At the GW (G0W0@PBE) level, Na2TaNbO6 (R3, no. 146) shows a theoretical band gap of 4.0 eV.
At the SCAN level, YAl3B2N6 (P3m1) shows a theoretical band gap of 2.6 eV.
According to PBEsol, TiTaCo8Cu2 (R3m, no. 160) (uniaxial strain ε = -1% along [0001]) has a theoretical band gap of 0.0 eV.
According to WC, Zn2GaAl3O8 (R-3m) has a theoretical band gap of 3.5 eV.
At the PBE level, Ti2NbVO8 (Pmmm) (-2% biaxial strain in the (100) plane) shows a theoretical band gap of 0.0 eV.
According to RPBE, Sr4CuCoN4 (C2/m) (+1% biaxial strain in the (001) plane) (remark: doubtful: the gap is so narrow that the bands may be crossed or inverted) has a theoretical band gap of 0.1 eV.
According to LDA, MnCoCl2Br2 (C2/m) (remark: not the ground state) has a theoretical band gap of 0.0 eV.
According to r²SCAN+rVV10, CsAg3O2 (P-3m1) (-0.8% biaxial strain in the (0001) plane) has a theoretical band gap of 1.5 eV.
At the GW (G0W0@PBE) level, MoSSe (P63mc, no. 186) (biaxial ε_∥ = +1.5%, (0001) plane) shows a theoretical band gap of 1.0 eV. Measurements on MoSSe (P3m1) find an optical gap of 1.78 eV (film, 1 layer, 0 K, photoluminescence of the neutral exciton).
According to rSCAN, AlBNP (P-6m2, no. 187) has a theoretical band gap of 0.0 eV.
According to r²SCAN+D3(BJ), Mo2SSe3 (P3m1, no. 156) (biaxial ε_∥ = -1%, (0001) plane) has a theoretical band gap of 0.9 eV.
At the HSE06+D4 level, 8H-SiC (uniaxial [0001] strain of -4.5%, laterally clamped) shows a theoretical band gap of 2.3 eV. Experimentally, unstrained SiC (8H, P63mc) has a band gap of 2.86 eV (indirect, exciton gap).
At the r2SCAN level, Y2O3 (R-3c, no. 167) shows a theoretical band gap of 5.1 eV. In experiments on Y2O3 (cubic, Ia-3), the band gap is 5.6 eV.
According to PBE0, Pb2ZrTiO6 (Amm2, no. 38) (remark: doubtful: the step to a band edge, which was taken from another method's bands, may not hold here) has a theoretical band gap of 4.3 eV.
At the PBEsol level, a sheet of WS2 shows a theoretical band gap of 1.8 eV.
At the PBE level, a sheet of VMoSeTe3 shows a theoretical band gap of 0.0 eV.